DFT results

1. SnIn4S4 (space group #205): HSEsol (remark: without LO-TO splitting) highest-frequency Γ mode without LO–TO splitting 332 cm⁻¹
2. Ca7Nb8O24 (space group Pm): r2SCAN net spin moment 0.00 μ_B/atom
3. InTl3Se3 (space group #2): r2SCAN+rVV10 modulus of rigidity (G) 10 GPa, Young's modulus 25 GPa
4. VNb4O5 (space group #166): r2SCAN+U modulus of rigidity (G) 134 GPa, Young's modulus 330 GPa
5. SnGeO4 (space group #109), temperature: 300, mass of: Ge, mass: 118.7: Boltzmann equation in the hybrid HSE06, with Ge's mass set to 118.7 orientationally averaged κ_ph at room temperature from the BTE with HSE06 force constants and an artificial mass for one element 18.56 W/(m·K), lattice thermal conductivity along the most conductive direction at room temperature from the Boltzmann transport equation (HSE06, atomic mass of one element changed) 27.14 W/(m·K), lattice thermal conductivity along the least conductive direction at room temperature (BTE, HSE06, atomic mass of one element changed) 14.28 W/(m·K), κ_L,max/κ_L,min at room temperature (HSE06 phonon BTE, mass of one element altered) 1.90, mean lattice thermal conductivity κ_l at room temperature from HSE06 Boltzmann transport, with all elements monoisotopic and one assigned a different mass 19.28 W/(m·K), mean frequency-normalised phonon broadening at room temperature from HSE06 Boltzmann transport with one element's atomic mass artificially changed 1.22 %
6. Ga5Ni3Ge (space group #156): r2SCAN modulus of rigidity (G) 43 GPa, Young's modulus 115 GPa
7. Al2B5 (space group #12): r2SCAN modulus of rigidity (G) 111 GPa, Young's modulus 275 GPa
8. sodium cuprate(III) (space group #12), (10-1) slab: r2SCAN+U E_vac − E_VBM 5.87 eV
9. SbTe (space group #225), (100) slab: r2SCAN+rVV10 γ_surf 0.35 J/m2
10. Hf2MgLuN4 (space group #74): r2SCAN bulk modulus K 218 GPa
11. NiCaH3 (space group #221): revTPSS density ρ 3.90 g/cm³, DOS(E_F) 0.18 per eV per atom
12. TiNbC2 (space group R-3m), spin-orbit: if heavy: anisotropic Eliashberg theory in r2SCAN anisotropic Eliashberg Tc with the r2SCAN functional (incl. SOC correction, if any) 5.4 K
13. anatase hafnium(IV) oxide: PBE0 (remark: without LO-TO splitting) highest-frequency Γ mode without LO–TO splitting 657 cm⁻¹ [observed: HfO2 (P21/c): highest zone-centre phonon 773 cm⁻¹ (Raman scattering)]
14. Mg2Na2N (space group #166), (0001) slab: r2SCAN E_vac − E_F 3.16 eV
15. Mn5Ca2Ba7O20 (space group #166): r2SCAN+U volume per atom 14.2 Å3/atom
16. InLa2O (space group #129): r2SCAN E_form -1.79 eV atom⁻¹
17. Be2Hf3C4 (space group #166): r2SCAN density ρ 10.38 g/cm³, energy above the lowest-energy combination of other phases 35 meV atom⁻¹, E_coh per atom 7.16 eV atom⁻¹, DOS(E_F) 0.10 per eV per atom
18. BeAu2 (space group #139), (001) slab: LDA E_vac − E_F 5.40 eV
19. ZnGaAlO4 (space group Imma), (121) surface: r2SCAN (remark: may be polar) γ_surf 1.73 J/m2
20. Sc2PS (space group #123): phonons alone in r2SCAN, at 300 K electronic mean free path ℓ at room temperature calculated with r²SCAN 9.0 nm
21. AlWO4 (space group C2/m): r2SCAN, quasi-harmonic to first order average linear CTE at room temperature (r2SCAN) 3.9 10⁻⁶/K, mean α_L (r²SCAN, 300–1000 K) 5.4 10⁻⁶/K, r2SCAN Grüneisen parameter γ at room temperature 1.06, r2SCAN thermal pressure coefficient at room temperature 3.02 MPa/K
22. Magnéli phase Ti5O9: r2SCAN+U E_form -3.25 eV atom⁻¹ [observed: formation enthalpy -4319.5 kJ/mol (298 K)]
23. Ho8Bi3O8Te (space group P-3m1): r2SCAN volume per atom 18.9 Å3/atom
24. GaMgB6 (space group #64): r2SCAN+rVV10 volume per atom 9.5 Å3/atom
25. Sn12AgPd11Mg9Li15 (space group #156): r2SCAN+rVV10 density ρ 6.29 g/cm³, energy above the lowest-energy combination of other phases 17 meV atom⁻¹, E_coh per atom 3.36 eV atom⁻¹, DOS(E_F) 0.29 per eV per atom
26. NbMoCH (space group #123): r2SCAN E_form -0.26 eV atom⁻¹
27. magnesium telluride (space group #194): r2SCAN+rVV10 density ρ 4.85 g/cm³, energy above the lowest-energy combination of other phases 27 meV atom⁻¹, E_coh per atom 3.16 eV atom⁻¹ [observed: MgTe (phase not stated): density 3.86 g/cm³, cohesive energy 2.86 eV per atom (heats of formation)]
28. CaAl3NO2F12 (space group #12): r2SCAN+rVV10 density ρ 2.50 g/cm³, energy above the lowest-energy combination of other phases 23 meV atom⁻¹, E_coh per atom 5.05 eV atom⁻¹
29. Sc4C3 (space group I-43d): r2SCAN modulus of rigidity (G) 70 GPa, Young's modulus 176 GPa
30. CsTaW6SbO24(NO2) (space group R3): r2SCAN+U bulk modulus K 114 GPa
31. Al4Si4C7 (space group R-3m), temperature: 300: r2SCAN c-axis lattice thermal conductivity at room temperature from the Boltzmann transport equation with r2SCAN 43.46 W/(m·K)
32. Cs2S2O5 (space group #11): r2SCAN+rVV10 E_form -1.75 eV atom⁻¹ [observed: Cs2S2O5 (phase not stated): formation enthalpy -1521 kJ/mol, or -1.752 eV/atom (298 K)]